Simulation summary

Calculations on argutite (germanium(IV) oxide) with r2SCAN yield a C33 of 580 GPa and a C66 of 263 GPa. Measurements on it find a C33 of 599.4 GPa (rutile structure, 298 K) and a C66 of 258.4 GPa (single crystal, ultrasonics).
Calculations on Ta in Im-3m with HSEsol yield a C33 of 294 GPa, a C44 of 84.4 GPa and a C66 of 84.4 GPa. In experiments on Ta (Im-3m), the C44 is 82 GPa (bcc, 300 K, adiabatic).
With revPBE, we obtain for pyrite-type nickel disulphide a C33 of 139 GPa, a C44 of 54.3 GPa and a C66 of 54.3 GPa.
Calculations on CoCO3 in R-3c with revPBE+D3 (remark: D3 may have made this false) yield a C33 of 146 GPa, a C44 of 48.6 GPa and a C66 of 64.8 GPa.
Calculations on sperrylite (platinum diarsenide) with vdW-DF3-opt2 yield a C33 of 302 GPa, a C44 of 69.8 GPa and a C66 of 69.8 GPa.
With r²SCAN0, we obtain for orthorhombic O3TiY a C33 of 310 GPa, a C44 of 70.1 GPa and a C66 of 99.7 GPa.
Calculations on K2Mg(CO3)2 (dipotassium magnesium dicarbonate) in R-3m with MS2 yield a C33 of 59.4 GPa, a C44 of 11.2 GPa and a C66 of 60.2 GPa.
Calculations on chalcopyrite zinc germanium diphosphide in I-42d with LDA yield a C33 of 139 GPa, a C44 of 70.1 GPa and a C66 of 69.8 GPa.
With r2SCAN, we obtain for Be4B in P4/nmm a C33 of 322 GPa, a C44 of 181 GPa and a C66 of 115 GPa.
With rev-vdW-DF2, we obtain for cubic Sc2O3 in Ia-3 a C33 of 274 GPa, a C44 of 87.6 GPa and a C66 of 87.6 GPa.
With AM05, we obtain for pyrope garnet Al2Mg3O12Si3 a C33 of 278 GPa, a C44 of 85.1 GPa and a C66 of 85.1 GPa. Experimentally, it has a C44 of 91.6 GPa (garnet, Brillouin scattering).
Calculations on layered LiCoO2 in R-3m with rVV10 yield a C33 of 218 GPa, a C44 of 53.7 GPa and a C66 of 121 GPa.
With PBE+D3, we obtain for Ca3Ga3TaSi2O14 (calcium tantalum gallium silicate) in P321 a C33 of 216 GPa, a C44 of 27.6 GPa and a C66 of 37.9 GPa. Experimentally, it has a C33 of 227.3 GPa (296 K, at constant electric field), a C44 of 41.7 GPa (296 K, at constant electric field) and a C66 of 40.6 GPa (impedance and pulse-echo).
With revPBE, we obtain for Zr3Al in Pm-3m a C33 of 143 GPa, a C44 of 72.2 GPa and a C66 of 72.2 GPa.
With rev-vdW-DF2, we obtain for MgAgAs-type ErPdSb a C33 of 152 GPa, a C44 of 50.0 GPa and a C66 of 50.0 GPa.
With vdW-DF3-opt2, we obtain for zinc blende copper monochloride a C33 of 62.4 GPa, a C44 of 11.0 GPa and a C66 of 11.0 GPa. In the lab, CuCl (F-43m) shows a C44 of 13.6 GPa (nantokite).